{"formula": "LaYO3 (11-20)", "sg": "P3m1, #156", "case": "9.5 Å thick", "xc": "r2SCAN", "EA [eV]": 1.0}
{"formula": "orthorhombic BaCeO3", "sg": "Pnma, #62", "lab value": "volume 17.11 Å³/atom (diffraction)", "xc": "PBEsol", "cell volume per atom [Å3/atom]": 17}
{"formula": "MgAgSb", "sg": "I-4m2", "case": "neutral Mg vacancy, under +1.2% of biaxial strain in the (001) plane, 24-atom cell", "xc": "PBEsol", "near-Fermi-level density of states (DOS, window half-width ≈ 0.4 eV) [states/eV per atom]": 0.222}
{"formula": "RbSn2AsBr2", "sg": "P-6m2, #187", "case": "Se incorporated on the Br sublattice, sublattice concentration 1/8", "xc": "MACE-MPA-0 (machine-learned potential)", "energy of substitution [eV]": 0.8}
{"formula": "cubic BaSnO3", "sg": "Pm-3m, #221", "case": "Sb incorporated on the Sn sublattice, sublattice concentration 1/8", "xc": "WC", "remark": "doubtful: it includes the strain energy of another functional's geometry", "energy of substitution [eV]": 0.9}
{"formula": "LaAc3", "case": "(111) film, about 9 Å thick, with Sc for the outermost Ac", "xc": "PBEsol", "near-Fermi-level density of states (DOS, window half-width ≈ 0.2 eV) [states/eV per atom]": 2.046}
{"formula": "TaNbN2", "sg": "P-6m2, #187", "xc": "PET-OMAD-S (machine-learned potential)", "Voigt–Reuss–Hill shear modulus [GPa]": 180.1, "Young's modulus E in the Hill approximation [GPa]": 451.6, "C11 [GPa]": 527.3, "C12 [GPa]": 202.3, "C13 [GPa]": 187.8, "C33 [GPa]": 538.5}
{"formula": "YSc2InN4 (1 0 0)", "sg": "I-4m2, #119", "case": "4.6 Å thick", "xc": "r2SCAN", "ionization potential (IP) [eV]": 3.6}